crystal; space group; system; functional; result; measured
Ta₃Mo₈; C2/m; -; DFT-r2SCAN; "colour parameter L* 81; CIELAB a* 2; b* 1; chroma C* 2"; -
Bi₂CuF₁₂; P1̄; -; r2SCAN+U+rVV10; "principal component of the electric field gradient at the bismuth site 13.2 ×10²¹ V/m²; quadrupole asymmetry parameter for bismuth 0.59; Bi NQCC (absolute value) 135 MHz; highest NQR transition frequency for Bi 21.9 MHz; principal component of the electric field gradient at the copper site 25.9 ×10²¹ V/m²; quadrupole asymmetry parameter for copper 0.82"; -
BaCrSbO₆; P312; 121Sb Mössbauer spectrum; DFT-r2SCAN; "Sb Mössbauer isomer shift with respect to InSb 7.42 mm/s; Sb quadrupole interaction eQV_zz -0.74 mm/s; principal component of the electric field gradient at the antimony site 1.69 ×10²¹ V/m²; quadrupole asymmetry parameter for antimony 0.06"; -
C₂₀H₂₂N₂O; P1; -; r2SCAN+rVV10; energy separation ΔE to the next valence band 0.73 eV; -
DyTmH₂Cl₄; P6̄m2; -; r2SCAN+rVV10; electron effective mass 3.00 mₑ; -
BaNiIrSi₂; I4̄m2; -; DFT-r2SCAN; "free-carrier plasma energy without interband screening 3.59 eV; smallest principal Drude plasma energy ħω_p 2.10 eV; lowest-energy plasmon 12.00 eV; localized surface plasmon resonance quality factor −ε1/ε2 at 633 nm 0.31; solar absorptance αs (opaque) 46 %; fraction of daylight transmitted by a 10-nm-thick film 39 %"; -
Ca2CoF6; P21/c; -; r2SCAN+U; average volume per atom 13.7 Å³ per atom; -
C15H9N3O2; P-1; -; r2SCAN+rVV10; "elastic constant C11 17.9 GPa; elastic constant C12 6.6 GPa; elastic constant C13 9.9 GPa; elastic constant C22 37.8 GPa; elastic constant C23 10.5 GPa; elastic constant C33 25.1 GPa"; -
V2Te2O9; P21/c; -; DFT-r2SCAN; calculated VBM–CBM gap 2.19 eV; V2Te2O9 (Fdd2): band gap = 2.0 eV (single crystal, absorption edge)
HgGeSe; Pmn2₁; -; r2SCAN+rVV10; "electron occupation of the 5d subshell per mercury atom 10; occupied Hg 5d band centre relative to the VBM -6.18 eV; electron occupation of the 4s subshell per germanium atom 1.8; occupied Ge 4s band centre relative to the VBM -7.11 eV; electron occupation of the 4p subshell per germanium atom 2.2; electron occupation of the 4p subshell per selenium atom 4.3"; -
Cs₂Cu₂ZrSe₄; C222; -; r2SCAN+rVV10 shifted to the HSE06 gap; "RI at 589 nm (along a) 2.56; nb(589 nm) 2.38; refractive index along the c axis at 589 nm 2.56"; -
WPt₂; I4/mmm; -; DFT-r2SCAN; formation enthalpy -0.30 eV/atom; -
Sr₂IrC; Immm; 193Ir Mössbauer spectrum; r2SCAN+rVV10; Ir isomer shift δ (vs. Ir metal) 1.93 mm/s; -
CsDyMo₂O₈; P2/c; -; DFT-r2SCAN; "ratio of bulk to shear moduli (K/G) 2.52; longitudinal sound velocity 3.39 km/s; transverse acoustic velocity 1.73 km/s; mean sound velocity vm 1.93 km/s; characteristic Debye temperature Θ 228 K; minimum lattice contribution to the thermal conductivity 0.60 W/mK"; -
AuGaS₂; Cc; -; DFT-r2SCAN; "hole mass parallel to the c-axis 0.26 mₑ; m*h,b 0.50 mₑ; hole effective mass perpendicular to the bc plane 1.9 mₑ"; -
MgAuF₆; R3̄; -; DFT-HSE06; "size of the largest magnetic moment inside any gold atomic sphere 0.43 μB; size of the largest magnetic moment inside any fluorine atomic sphere 0.20 μB"; -